Computed values

When VHf2N3 (Immm, #71) is calculated with hybrid DFT (HSE06), the formation energy from the elements is -1.7 eV atom⁻¹. When AlZnCa4 (P4/mmm, #123) is calculated with DFT (LDA), the average DOS within approximately ±0.2 eV of the Fermi level is 0.759 states/eV per atom. We ran DFT-PBEsol on PbNaSeI (R3m, #160) and found that its C13 is 19.79 GPa, its C33 is 39.07 GPa, its C44 is 17.25 GPa, its Hill-averaged Poisson ratio is 0.286, its longitudinal wave velocity of the polycrystalline aggregate is 2.804 km s⁻¹ and its transverse wave speed cT in a polycrystalline solid is 1.536 km s⁻¹. When ZrTi3N4 (I4/mmm) is calculated with DFT (r2SCAN), the electrical resistivity at 300 K is 22 micro-ohm cm. We ran hybrid DFT (HSE06) on Ba2La2Ag2SeS5 (Cm) and found that its calculated Eg^dir is 2.180 eV. When Pb4MgS5 (R-3m, #166) is calculated with MACE-MPA-0 (machine-learned potential) (remark: without LO-TO splitting), the maximum zone-center phonon frequency (no LO-TO splitting) is 277 cm^-1. We ran DD-RSH-CAM on argutite (germanium dioxide) and found that its calculated electronic band gap is 5.4 eV. Experiment gives it a band gap of 4.68 eV (rutile, 10 K, optical absorption). We ran HSEsol on BiCs2SbN2 (Cm, #8) and found that its average DOS within approximately ±0.4 eV of the Fermi level is 0.464 states/eV per atom and its enthalpy of mixing ΔH_mix from the C2/m end members CsBiN and CsSbN is -0.587 meV per atom.